- Se (Pm-3m), +1.2% biaxial strain in the (001) plane: MACE-MPA-0 (machine-learned potential) volume per atom 23.7 A^3/atom [measured: unstrained Se (P21/c): volume = 29.25 Å³/atom (150 K, diffraction)]
- cubic BaTiO3 (Pm-3m), +1.5% biaxial strain in the (001) plane: rigid-ion Morse (force field) ΔE vs. the undeformed cell 3.573 meV per atom, mean in-plane stress (negative in compression) 2.915 GPa